Simulation summary

| Formula | Space group | Method | Volume per atom [Å³ per atom] | expt. |
|---|---|---|---|---|
| In6SSe5 | Cm, monoclinic | MACE-MPA-0+D3(BJ) (machine-learned potential) | 29.6 | - |
| I6PbSrTl2 | C2/m, monoclinic | PET-MAD-S 1.6 (machine-learned potential) | 43.0 | - |
| HgTe | F-43m | PBE | 36.9 | volume 33.50 Å³/atom (diffraction) |
| Cd2CoNiSb8 | P-1, triclinic | SevenNet-l3i5 (machine-learned potential) | 24.7 | - |
| Mg3O2S2Zn | Cmmm, orthorhombic | BLYP+D3 | 14.4 | - |
| AgMg2Pt | P4/mmm, tetragonal | PBEsol | 16.5 | - |
| Al8CoFe4Ni3 | Pm-3m, cubic | PET-OMat-S (machine-learned potential) | 11.7 | - |
| AgAuBi2K4 | C2/m, monoclinic | PBE | 36.7 | - |
| TaWCN | Cm | PET-MAD-S 1.6 (machine-learned potential) | 10.7 | - |
| As3Ga2In4P3 | Cm, monoclinic | MACE-MPA-0 (machine-learned potential) | 26.1 | - |
| N2TaV | P-6, hexagonal | PET-OMat-S (machine-learned potential) | 10.4 | - |
| ordered Ba0.5Sr0.5Pt5 | P6/mmm, hexagonal | MACE-MPA-0 (machine-learned potential) | 19.6 | - |
| GeNbScSi | Pmc21, orthorhombic | MACE-MPA-0 (machine-learned potential) | 17.0 | - |
| ordered NiSe0.5S0.5 | P-6m2, hexagonal | CHGNet 0.3.0 (machine-learned potential) | 14.3 | - |
| GeO6SiSn | P1, triclinic | MACE-MPA-0 (machine-learned potential) | 15.3 | - |
| Mo3NbW2 | Amm2, orthorhombic | MACE-MPA-0 (machine-learned potential) | 16.2 | - |